First-principles data

Q: What does Stillinger-Weber (force field) give for Zn7S5Te2 in R3m, No. 160?
A: The elastic stiffness coefficient c44 is 26.39 GPa, the Voigt-Reuss-Hill Poisson ratio ν_VRH is 0.346, the longitudinal wave speed c_L in a polycrystal is 5.800 km/s, the v_t (polycrystal) is 2.811 km/s and the elastic Debye temperature θ_D is 333.1 K.

Task: estimate the PBEsol on HSE06 bands + spin-orbit coupling result for orthorhombic silicon disulfide (under +1.8% shear between [100] and [010]).
Answer: electron mobility averaged over all directions at 300 K 81.20 cm²/Vs and orientation-averaged mobility of holes at 300 K 26.05 cm²/Vs

Q: What does HSE06 give for the W-Pt-Cu compound WPt2Cu in P4/mmm, No. 123 (+1.5% biaxial strain parallel to (100), zero out-of-plane strain)?
A: The computed energy band gap is 0.00 eV.

Task: estimate the rev-vdW-DF2 result for the potassium aluminum selenide KAlSe2 in I-42d, No. 122.
Answer: E_f -1.14 eV/atom

Task: estimate the HSE06 result for the strontium telluride SrTe2 in C2/c, No. 15.
Answer: computed E_g^dir 0.866 eV

Task: estimate the RS-DDH result for RbInF2Cl2 in P4/mmm, No. 123 (cell parameters taken from CsInF2Cl2).
Answer: computed E_g^dir 6.759 eV and median optical excitation energy 13.94 eV

Task: estimate the r2SCAN result for SrCa2PbTeSe3 in Pm, No. 6 (remark: doubtful).
Answer: hole effective mass m_h* harmonically averaged over directions 1.004 m_e

Q: What does r2SCAN give for the magnesium scandium iridium silicide MgScIrSi in F-43m, No. 216?
A: The E_f is -0.65 eV/atom.

Task: estimate the PBEsol result for the Fe-Ga compound FeGa in Pm-3m, No. 221 (cell parameters taken from FeAl) (remark: without LO-TO splitting).
Answer: highest Γ-point phonon frequency 271 cm^-1

Q: What does HSE06 give for orthorhombic lanthanum scandate in Pnma, No. 62 (uniaxial [010] strain of +1.2%)?
A: The computed energy band gap is 5.85 eV.
When unstrained LaScO3 (Pnma) is measured, the band gap is 6.0 eV (onset of optical conductivity).

Task: estimate the WC result for the cadmium zinc telluride CdZn6Te7 in R3m, No. 160 (remark: doubtful: it includes the strain energy of another functional's geometry).
Answer: E_f -0.25 eV/atom

Task: estimate the MACE-MPA-0 (machine-learned potential) result for Pb6S2Se3Te in P2/m, No. 10.
Answer: bulk modulus B 44 GPa

Task: estimate the HSEsol result for the Zr-Ti-Ga compound Zr4TiGa in P4/mmm, No. 123.
Answer: computed energy band gap 0.00 eV

Task: estimate the rVV10 result for Sn6SSeTe4 in P3m1, No. 156.
Answer: E_f -0.37 eV/atom

Task: estimate the PBEsol result for the titanium aluminum antimonide Ti2AlSb3 in P-4m2, No. 115 (remark: without LO-TO splitting).
Answer: highest Γ-point phonon frequency 329 cm^-1

Q: What does PBEsol give for TiNb2Au9 in P-3m1 (remark: without LO-TO splitting)?
A: The highest Γ-point phonon frequency is 169 cm^-1.